Ag2B (P-3m1) by hybrid DFT (HSE06) -> volume 14.3 Å³/atom
Cs4OCl2 (I4/mmm) by DFT (PBEsol) (remark: doubtful) -> mean electronic relative permittivity 2.794, long-wavelength refractive index (mean over directions) 1.671
BaMg2O3 (Immm), -2.25% (010) biaxial strain by DFT (r2SCAN) -> energy relative to the unstrained cell 9.887 meV/atom, mean in-plane stress, positive in tension -5.354 GPa
V4WOs (Cmmm) by DFT (PBEsol) -> lowest optical phonon at the zone centre (negative if imaginary) 160.4 cm⁻¹
Pr2Sn2O5S2 (I4/mmm), at the lattice parameters of Pr2Ti2O5S2 by hybrid DFT (HSE06) (remark: doubtful) -> calculated band gap 2.49 eV
Lu5Co4Cu (P4/mmm) by PET-OMat-S (machine-learned potential) -> elastic constant C44 44.90 GPa, Poisson's ratio (Hill average) 0.284, longitudinal speed of sound in a polycrystal 3.739 km/s, transverse speed of sound in a polycrystal 2.053 km/s, elastic Debye temperature 261.5 K
Na2PbSnCl6 (R3), under uniaxial strain of -1% in the [0001] direction by DFT (LDA) -> calculated smallest direct gap 3.361 eV
α-B6O, under 6 GPa by PET-MAD-S 1.6 (machine-learned potential) -> volume 7.1 Å³/atom [expt.: B6O (R-3m) at ambient pressure: volume 7.34 Å³/atom (diffraction)]